DFT results

## Ca<sub>2</sub>(CN<sub>2</sub>)Te (C2/m)
r2SCAN+rVV10 results
volume: 20.2 Å3/atom

## CoCrO(PO<sub>4</sub>) (C2/c)
PBE+U results
volume: 11.2 Å3/atom

## Lu<sub>2</sub>Ru<sub>2</sub>O<sub>7</sub> (Fd-3m)
r²SCAN results
volume: 11.5 Å3/atom

## Ca2AlCl7 (C2, no. 5)
r²SCAN results
volume: 28.1 Å3/atom

## BaInSi (P3m1)
PBE results
volume: 31.1 Å3/atom

## TlInP<sub>2</sub> (P-42<sub>1</sub>m)
r2SCAN+rVV10 results
volume: 26.5 Å3/atom

## Cs2Pt3Se4 (Fmmm)
HSEsol results
volume: 28.8 Å3/atom

## Cr<sub>2</sub>Be<sub>3</sub>Si (Cmcm), no spin
r²SCAN results
volume: 9.4 Å3/atom

## Pa<sub>2</sub>Au<sub>2</sub>In (P4/mbm), no spin
r²SCAN results
volume: 23.5 Å3/atom

## Zn<sub>2</sub>SiS<sub>4</sub> (Pmn2<sub>1</sub>)
PBE results
volume: 21.3 Å3/atom

## Sr2LuTaO6 (R-3)
r²SCAN results
volume: 13.8 Å3/atom

## ZrCrGe (P4/nmm)
r²SCAN results
volume: 17.3 Å3/atom

## LaRe<sub>4</sub>B<sub>4</sub> (P4<sub>2</sub>/n)
PBE results
volume: 13.3 Å3/atom

## Fe<sub>11</sub>Co<sub>3</sub>Ir<sub>2</sub> (P4/mmm)
r²SCAN results
volume: 12.1 Å3/atom

## SrS<sub>2</sub>O<sub>6</sub> (strontium dithionate) (P2<sub>1</sub>/c)
r²SCAN results
volume: 18.7 Å3/atom

## TlAlO<sub>2</sub> (R32)
r²SCAN results
volume: 14.9 Å3/atom
measured: TlAlO2 (R-3m): volume 14.90 Å³/atom (diffraction)

## As<sub>2</sub>O<sub>2</sub>S (Pmn2<sub>1</sub>)
rev-vdW-DF2 results
volume: 18.7 Å3/atom

## BaPbO<sub>3</sub> (barium plumbate) (Imma)
PBE results
volume: 16.4 Å3/atom
measured: volume 15.44 Å³/atom (diffraction)

## In2HfCl6 (Fm-3m)
r2SCAN+rVV10 results
volume: 26.9 Å3/atom

## Cs2SrCaBi2 (P-4m2)
PBE results
volume: 48.9 Å3/atom

## KSn<sub>2</sub>As<sub>2</sub> (P6<sub>3</sub>/mmc)
r²SCAN results
volume: 31.3 Å3/atom

## NaCoF<sub>3</sub> (P2<sub>1</sub>/m)
r2SCAN+U results
volume: 11.4 Å3/atom
measured: NaCoF3 (Pnma): volume 11.83 Å³/atom (293 K, diffraction)

## Li<sub>3</sub>RuO<sub>3</sub> (P1)
r²SCAN results
volume: 8.7 Å3/atom

## RbPO<sub>3</sub> (rubidium metaphosphate) (P2<sub>1</sub>)
PBE results
volume: 19.6 Å3/atom
measured: RbPO3 (P21/c): volume 16.50 Å³/atom (diffraction)

## Na<sub>2</sub>MoO<sub>3</sub> (C2/m)
r²SCAN results
volume: 11.6 Å3/atom

## BaCr<sub>2</sub>O<sub>4</sub> (Fd-3m)
r2SCAN+U results
volume: 13.3 Å3/atom
measured: BaCr2O4 (Pmmn): volume 13.37 Å³/atom (diffraction)

## CsAs<sub>3</sub>F<sub>10</sub> (Cm)
r²SCAN results
volume: 20.0 Å3/atom

## α-SrSiO3 (C2/c)
r2SCAN0 results
volume: 14.7 Å3/atom
measured: volume 14.92 Å³/atom (293 K, diffraction)

## BiCuF<sub>6</sub> (P-1)
r²SCAN results
volume: 12.4 Å3/atom

## Cu3FeF6 (R-3)
r2SCAN+U results
volume: 14.3 Å3/atom

## AgCaTeF (P4/nmm)
vdW-DF-cx results
volume: 20.3 Å3/atom

## CaRhTe (P6<sub>3</sub>/mmc)
PBE results
volume: 24.3 Å3/atom